Computed values

| Crystal | Symmetry | System | Functional | Remark | Result | measured |
|---|---|---|---|---|---|---|
| CsCoP | P4/nmm | - | r²SCAN+rVV10 | the magnetic order is undecided | magnetization M 0.12 Bohr magnetons per atom | - |
| chalcopyrite beryllium silicon nitride | - | - | PBE | - | volumetric mass density 3.19 g/cm3; cohesive energy E<sub>c</sub> 5.91 eV per atom | BeSiN2 (wurtzite, P63mc): density 3.24 g/cm³ (X-ray density) |
| SmRu2Ge2 | I4/mmm | - | PBE | - | cell volume per atom 18.3 Å3/atom | volume 17.76 Å³/atom (diffraction) |
| LiGaGe | P6<sub>3</sub>mc | - | the RPA on formation and cohesion (on PBEsol's orbitals) | - | formation energy E<sub>f</sub> at the RPA level -0.30 eV per atom; atomisation energy per atom within the random phase approximation (RPA) 2.90 eV per atom | - |
| Os<sub>2</sub>ReO<sub>6</sub> | P2<sub>1</sub>/c | - | r²SCAN | - | oxygen p-band centre (occupied states only) -5.96 eV | - |
| HTT La<sub>2</sub>NiO<sub>4</sub> | - | transition: Néel | r²SCAN linear response | - | θ<sub>CW</sub> (linear response) -541 K; magnon band width W<sub>mag</sub> (linear-response method) 177 meV; magnon velocity from linear response 74.0 km s⁻¹ | La2NiO4 (phase not stated): Curie-Weiss temperature -500 K (approximate, high-temperature Curie-Weiss fit, magnetic susceptibility) |
| Lu<sub>2</sub>CI<sub>2</sub> | P3m1 | - | r²SCAN+rVV10 | - | magnetization M 0.00 Bohr magnetons per atom | - |
| CuMnS2 | Pna21 | - | r²SCAN | - | largest atomic magnetic moment 3.91 μB; μ<sub>0M</sub> 0.61 T; magnitude of the spin polarisation P at the Fermi energy 100 %; energy of the lowest non-ferromagnetic order relative to the ferromagnetic state 58 meV per magnetic atom | - |
| iron disilicide (FeSi<sub>2</sub>) | C2/m | - | r²SCAN | - | bulk modulus K 175 GPa | FeSi2 (Cmce): bulk modulus 243.5 GPa |
| RbPbBr3 | Cmcm | - | DD-RSH-CAM with spin-orbit coupling | - | offset of the lowest direct gap above the band gap calculated with DD-RSH-CAM 0.10 eV | - |
| ramsdellite titanium(IV) oxide | - | - | r²SCAN+rVV10 | - | shear modulus 62 GPa; elastic modulus 152 GPa | TiO2 (phase not stated): shear modulus 112 GPa; TiO2 (rutile, P42/mnm): Young's modulus 293 GPa |
| Ba2CaCu2HgO6 | P4/mmm | - | r²SCAN | - | largest atomic magnetic moment 0.47 μB; μ<sub>0M</sub> 0.00 T; energy of the lowest non-ferromagnetic order relative to the ferromagnetic state -42 meV per magnetic atom | - |
| chromium(III) nitride (CrN) | P-6m2 | - | PBE | - | bulk modulus K 357 GPa | CrN (Pnma): bulk modulus 243 GPa (zero-pressure modulus from compression) |
| Y<sub>2</sub>RuZn<sub>3</sub> | P2<sub>1</sub>/m | - | r²SCAN | - | cell volume per atom 19.2 Å3/atom | - |
| ScRu<sub>3</sub>Sn<sub>2</sub> | P-3m1 | - | r²SCAN | - | magnetization M 0.00 Bohr magnetons per atom | - |
| SbBr<sub>4</sub>Cl | Cmcm | - | r²SCAN+D4 | - | volumetric mass density 3.66 g/cm3; ΔE vs. competing phases 35 meV atom⁻¹ | - |
| CuZrF6 | I4/mmm | - | PBE | - | cell volume per atom 17.0 Å3/atom | - |
| Cs<sub>2</sub>PoCl<sub>6</sub> | Fm-3m | - | r²SCAN+rVV10 | - | calculated direct gap E<sub>g</sub>^dir 3.73 eV | - |
| CaBe<sub>4</sub>CdAs<sub>4</sub> | P-3m1 | - | r²SCAN | - | r2SCAN-calculated ε<sub>inf</sub> 10.94 | - |
| BaSr3Nb2Mo2O12 | R32 | - | r²SCAN | - | volumetric mass density 6.09 g/cm3; ΔE vs. competing phases 24 meV atom⁻¹; cohesive energy E<sub>c</sub> 6.18 eV per atom | - |
| ZrCrP | Pnma | - | r²SCAN | - | cell volume per atom 15.4 Å3/atom | - |
| kesterite CZGeS | - | - | r²SCAN | - | volumetric mass density 4.41 g/cm3; cohesive energy E<sub>c</sub> 3.69 eV per atom | Cu2ZnGeS4 (orthorhombic wurtz-stannite, Pmn21): density 4.35 g/cm³ (calculated from X-ray cell) |
| Tl<sub>2</sub>FePd<sub>3</sub>S<sub>6</sub> | P-3m1 | - | r²SCAN | - | magnetization M 0.00 Bohr magnetons per atom | - |
| K<sub>2</sub>MnPdCl<sub>6</sub> | P4/m | - | r²SCAN+U | - | cell volume per atom 24.4 Å3/atom | - |